Calculated properties

Crystal; Symmetry; System; Method; Remark; Result; experiment
Li2AgCl3; Immm; +2.4% (100) biaxial strain, out-of-plane dimension fixed; MACE-MPA-0+D3(BJ) (machine-learned potential); -; "energy relative to the unstrained cell 5.863 meV/atom; mean in-plane stress, positive in tension 2.025 GPa"; -
Cu3Au-type PdCu3; -; -; r2SCAN; -; bulk modulus 167 GPa; -
LaPrZn6Si4; P6/mmm; (0001) plane strained biaxially by -2.4%; PBEsol; doubtful; "density of states within about 0.4 eV of the Fermi level 0.864 states/eV per atom; energy relative to the unstrained cell 6.762 meV/atom"; -
NbCo2Al; P4/mmm; -; PBEsol; -; lowest optical phonon at the zone centre (negative if imaginary) 168.5 cm⁻¹; -
CSi5N8; I-4; uniaxial strain ∥ [001]: -0.5%; PBEsol; -; mean transverse strain 0.157 %; -
AuBiNF; P3m1; -; PET-MAD-S 1.6 (machine-learned potential); doubtful: it includes the strain energy of another functional's geometry; energy of formation 0.13 eV per atom; -
GeZr3O8; Amm2; -; PBE0@PBE; -; computed smallest direct gap 4.862 eV; -
ScInN2; C2/m; -; PBEsol; doubtful; mean electron mass 0.41 electron masses; -
MgCu2SnTe4; I-4; uniaxial strain ∥ [001]: -0.5%; PBEsol; -; computed band gap 0.00 eV; -
WTi4C5; R-3m; -2.25% (0001) biaxial strain, out-of-plane dimension fixed; PBEsol; -; "density of states within about 0.2 eV of the Fermi level 0.222 states/eV per atom; energy relative to the unstrained cell 23.62 meV/atom; mean in-plane stress, positive in tension -17.57 GPa"; -
Sr2TiMnO6; P4/mmm; [110]–[001] shear strain: +1.5%; LDA; not the ground state; net moment 0.30 μB per atom; -
MoCo; R-3m; -1.5% biaxial strain in the (0001) plane; PET-OMat-S (machine-learned potential); -; volume 13.0 Å³ per atom; -
Ti5VO10; Amm2; -; PBEsol; -; net moment 0.29 μB per atom; -
ordered Ba0.5Ca0.5NbO3; P4/mmm; -4.5% (001) biaxial strain, out-of-plane dimension fixed; PBEsol; doubtful; density of states within about 0.2 eV of the Fermi level 0.228 states/eV per atom; -
Re2SeTe3; P3m1; -; PBEsol; -; "density of states within about 0.2 eV of the Fermi level 0.907 states/eV per atom; spin polarisation near the Fermi level 15.74 %; largest spin moment on one atom 0.542 μB"; -
Pb2CoHgO4; P4/mmm; -; PBEsol; -; net moment 0.23 μB per atom; -
BaAlSiH; P3m1; -; HSE06@PBE; -; computed band gap 1.14 eV; -
Ba2TiSnO6; P4/mmm; -1% biaxial strain in the (110) plane; PBEsol; -; "energy relative to the unstrained cell 3.059 meV/atom; mean in-plane stress, positive in tension -3.474 GPa"; -
clinopyroxene MgGeO3; C2/c; P = 6 GPa; PBE; -; "longest distance from Mg to its first shell of neighbours 2.151 Å; change in volume -4.726 %"; -
hexagonal close-packed Ni; -; -; PBEsol; -; "density of states within about 0.2 eV of the Fermi level 1.985 states/eV per atom; mean Fermi velocity 2.135 10⁵ m/s; spin polarisation near the Fermi level -82.51 %; largest spin moment on one atom 0.590 μB"; Ni (Fm-3m): ordered moment 0.6 μB (for Ni, reduced to saturation at 0 K)
ordered In0.5Ga0.5P; P3m1; -; PET-OMat-S (machine-learned potential); -; volume 23.6 Å³ per atom; -
K2LiBiCl6; P4/mmm; -; PET-OMat-S (machine-learned potential); -; volume 31.7 Å³ per atom; -
ordered PtGe0.5Si0.5; Pmc2_1; uniaxial strain ∥ [100]: +0.8%; rVV10; -; computed band gap 0.00 eV; -
PbCd3Se4; Cm; -; LDA; -; "lattice constant a 15.12 Å; lattice constant b 4.335 Å; lattice constant c 6.982 Å; density 6.515 g/cm³; mean distance to the nearest neighbour 2.633 Å; β of the conventional cell 106.6 °"; -